Simulation summary

orthorhombic beryllium silicon nitride, -1% (010) biaxial strain by PET-MAD-S 1.6 (machine-learned potential) → mean atomic volume 8 Å³ per atom; vs observed: unstrained BeSiN2 (Pna21): volume = 8.36 Å³/atom (diffraction)